Computed values

Q: What does PBEsol + spin-orbit coupling give for RhMoTa2 (Fm-3m, cubic)?
A: The intraband plasma frequency Ωp is 5.1 eV, the ⟨v_F²⟩^(1/2) is 0.42 ×10⁶ m/s, the density of states at the Fermi level for both spins is 0.88 per eV per atom, the dimensionless electron–phonon coupling (EPC) strength λ is 0.80, the transport electron-phonon coupling constant is 0.82 and the phonon energy at 50% of the integrated transport EPC strength λtr is 13 meV.

Task: estimate the PBEsol + spin-orbit coupling result for hexagonal TaSi2.
Answer: ωp (E ∥ a) 3.2 eV and plasma frequency ωp along c 4.0 eV
Experiment gives it a plasma energy of 2.6 eV (Drude fit to optical constants) and a plasma energy of 2.7 eV (optical).